First-principles data

At the r2SCAN+rVV10 level, LaBrCl₂ [No. 11] shows a V/N of 27.7 A^3/atom.
According to GGA-PBEsol, PdSiSe [Pca21] has a V/N of 17.4 A^3/atom.
According to r²SCAN, NaIOF₂ [No. 63] has a V/N of 17.6 A^3/atom.
According to GGA-PBEsol, ThSi2-type YSi2 [I41/amd] has a V/N of 18.7 A^3/atom. In the lab, YSi2 (P6/mmm) shows a volume of 17.71 Å³/atom (diffraction).
According to r²SCAN, Re₂V [No. 164] has a V/N of 14.2 A^3/atom.
According to r²SCAN, RuLaBH [No. 129] has a V/N of 15.7 A^3/atom.
At the r²SCAN level, Ba2TiSnO6 [Amm2] shows a V/N of 13.6 A^3/atom.
At the r2SCAN+rVV10 level, TaRb₃O₄ [No. 62] shows a V/N of 21.6 A^3/atom.
According to r2SCAN+rVV10, PbSrNa₂ [No. 194] has a V/N of 35.1 A^3/atom.
At the r2SCAN+rVV10 level, PbTlTe₂Cl₂ [No. 99] shows a V/N of 29.8 A^3/atom.
At the optB86b-vdW level, Be(NH2)2 [I-42d] shows a V/N of 7.1 A^3/atom.
At the r2SCAN+rVV10 level, BeYRbS₃ [No. 63] shows a V/N of 24.2 A^3/atom.
According to r2SCAN+rVV10, CsSb₄O₆Br [No. 191] has a V/N of 22.8 A^3/atom.
According to r2SCAN+rVV10, BaPoO₃ [No. 11] has a V/N of 18.8 A^3/atom.
According to r2SCAN+rVV10, YBiTe4 [P4/nmm] has a V/N of 30.3 A^3/atom.
According to GGA-PBEsol, CaRhO3 [Cmcm] has a V/N of 10.9 A^3/atom.
At the r2SCAN+rVV10 level, vacancy-ordered double perovskite SnCs₂Br₆ [No. 225] shows a V/N of 34.8 A^3/atom.
At the r²SCAN level, Sn₂CdMgP₄ [No. 82] shows a V/N of 25.2 A^3/atom.
According to r²SCAN, orthorhombic KH₂PO₄ has a V/N of 12.1 A^3/atom. When it is measured, the volume is 11.85 Å³/atom (diffraction).
According to r2SCAN+rVV10, LiBa3N [P63/mmc] has a V/N of 40.0 A^3/atom.
At the r²SCAN level, Be₃Co [No. 194] shows a V/N of 8.2 A^3/atom.
At the r2SCAN+rVV10 level, Cs₂TeSe₂S₂ [No. 12] shows a V/N of 33.3 A^3/atom.
At the HSE level, AgLi₂P [No. 216] shows a V/N of 14.3 A^3/atom.
According to r2SCAN+rVV10, SrHI [No. 62] has a V/N of 26.8 A^3/atom. Experiment gives SrHI (P4/nmm) a volume of 26.91 Å³/atom (diffraction).